| formula | symmetry | case | method | remark | result | measured |
|---|---|---|---|---|---|---|
| MgCdSnGeO$_{6}$ | R3 | - | DFT (PBEsol) | - | m$_{h}$* (harmonic average over directions) 2.312 m₀ | - |
| Y3TiO6 | P-62m | +0.75% biaxial strain in the (0001) plane | DFT (r2SCAN) | - | volume 17 Å³ per atom | - |
| Rb$_{3}$SbSe$_{4}$ | I$\bar{4}$2m | - | PET-OMat-S (machine-learned potential) | without LO-TO splitting | highest-frequency Γ mode without LO–TO splitting 239 1/cm | - |
| Mn$_{2}$AgAl | P4/mmm | spins alternating (100) planes | DFT (PBEsol) | - | density of electronic states g(E) within roughly 0.4 eV on either side of the Fermi level 0.787 states/eV per atom; largest on-site spin moment 2.848 Bohr magnetons; energy relative to the FM-initialized state 30.57 meV per Mn atom | - |
| TaMoS2Se2 | P3m1 | - | DFT-LDA | - | formation energy per atom -1.0 eV atom⁻¹ | - |
| thenardite (disodium sulfate) | - | - | PBE+D3(BJ) | - | volume 13 Å³ per atom | volume 12.67 Å³/atom (diffraction) |
| TiWO5 | I4mm | - | PET-MAD-S 1.6 (machine-learned potential) | - | volume 17 Å³ per atom | - |
| In$_{3}$P$_{2}$As | Cm | -3% biaxial strain in the (001) plane | DFT (PBEsol) | - | a-axis lattice constant 17.75 Å; unit-cell parameter b 4.084 Å; c-axis lattice parameter 8.608 Å; ρ$_{calc}$ 5.261 g cm⁻³; average nearest-neighbor distance 2.527 Å; minimum distance from P to its nearest neighbors 2.507 Å | - |